Simulation summary

tetragonal Ni1 O2 Y1 (space group #123), in the unit cell of LaNiO2; mBEEF (remark: doubtful); net magnetization: 0.24 Bohr magnetons per atom
orthorhombic Al3 Au2 Hf1 Pt1 Zr2 (space group #38); OFR2; E_form: -0.84 eV atom⁻¹
ordered PbSe0.5Te0.5, nanosheet; sX-LDA (remark: doubtful); electron affinity χ: 3.57 eV
tetragonal Ge4 Ni1 Zr1 (space group #123); PET-OMat-S (machine-learned potential); K0: 98 GPa
monoclinic Cd1 Hg1 S4 Tl4 (space group #10); r2SCAN; K0: 16 GPa
tetragonal Co1 Ru4 V5 (space group #123); BLYP (remark: doubtful: it includes the strain energy of another functional's geometry); E_form: -0.19 eV atom⁻¹
SrGd2NiO5 (space group Immm); rigid-ion Morse (force field); average volume per atom: 14.1 Å³ per atom
tetragonal Ca2 Cr1 O4 (space group #139), FM; r2SCAN (remark: doubtful: it includes the strain energy of another functional's geometry); E_form: -2.83 eV atom⁻¹
rhombohedral C5 Cr1 Mo2 Zr2 (space group #160), -2% [0001] uniaxial strain; r2SCAN; net magnetization: 0.20 Bohr magnetons per atom
orthorhombic Ge6 S2 Se3 Sn1 Te2 (space group #44), external pressure of 2 GPa; r2SCAN; lattice parameter a: 3.930 angstrom; lattice parameter b: 5.717 angstrom; c: 29.33 angstrom; density: 5.597 g/cm^3; mean distance to the closest neighbouring atom: 2.635 angstrom; shortest S nearest-neighbour distance: 2.510 angstrom
tetragonal Cu2 Lu1 O2 Sc1 Se2 (space group #99), -3% [110] uniaxial strain; PBEsol; hole effective mass (harmonic mean over directions): 0.467 mₑ; optical transition energy (median): 4.775 eV; strain energy: 6.651 meV atom⁻¹; uniaxial stress (+ tensile, − compressive): -4.786 GPa
NiAs-type PtSn (space group P63/mmc), +2.25% biaxial strain in the (11-20) plane; LDA; DOS near EF (about ±0.2 eV): 0.430 states/eV per atom; average Fermi velocity: 8.425 10⁵ m/s
orthorhombic Bi1 O4 Sc1 (space group #65), biaxially strained by +1% in the (010) plane; MN12-SX; computed direct gap Eg,dir: 1.972 eV; optical transition energy (median): 8.221 eV
tetragonal Ag1 Au4 Sn3 Sr2 (space group #115), (001) in-plane biaxial strain of +2%, no out-of-plane cell relaxation; r2SCAN; computed energy band gap: 0.00 eV
kesterite Cu2ZnSnSe4; r2SCAN; lattice parameter a: 5.700 angstrom; c: 11.39 angstrom; density: 5.630 g/cm^3; mean distance to the closest neighbouring atom: 2.441 angstrom; shortest Sn nearest-neighbour distance: 2.584 angstrom; maximum distance from Sn to its first-shell neighbors: 2.584 angstrom [measured: a = 5.682 Å (powder XRD), density = 5.689 g/cm³ (tetragonal)]
cubic Ba2 Ir1 O6 (space group #225), biaxially strained by +4.5% in the (110) plane; HISS; average volume per atom: 15.8 Å³ per atom
trigonal Br6 Li2 Re1 (space group #162); LDA (remark: not the ground state; doubtful: it includes the strain energy of another functional's geometry); E_form: -1.11 eV atom⁻¹
orthorhombic As1 K1 Se3 (space group #71), in the unit cell of KAsS3; HSE06; computed energy band gap: 0.67 eV
SrMnTeO6 (space group P312); SevenNet-0 (machine-learned potential) (remark: without LO-TO splitting); highest-frequency Γ mode without LO–TO splitting: 633 cm-1
orthorhombic Co2 Ni1 Ru3 Ti1 W1 (space group #24), external pressure of 2 GPa; r2SCAN; DOS near EF (about ±0.4 eV): 0.917 states/eV per atom
tetragonal CHN (space group I4mm), at 2 GPa; r2SCAN+D3(BJ) (remark: without LO-TO splitting); highest-frequency Γ mode without LO–TO splitting: 3189 cm-1
Nb2AlC (space group P63/mmc), on the lattice of Zr2AlC; PBEsol+DMFT; maximum long-time d-shell magnetic moment in the paramagnetic phase: 0.066 μ_B; maximum instantaneous local moment of a d shell: 1.713 μ_B; quasi-particle mass in units of the bare band mass: 1.094
trigonal Al3 O14 Si2 Sr3 V1 (space group #150); PBEsol; stiffness matrix element C33: 213.0 GPa; stiffness matrix element C44: 60.92 GPa; VRH Poisson's ratio: 0.296; vL (polycrystal): 6.658 km s⁻¹; speed of sound (shear waves, polycrystal): 3.587 km s⁻¹; Debye temperature ΘD from the average sound velocity: 516.9 K
C3H3N7O3 (space group P-1); r2SCAN+D3(BJ); average volume per atom: 10.7 Å³ per atom [measured: volume = 10.86 Å³/atom (150 K, diffraction)]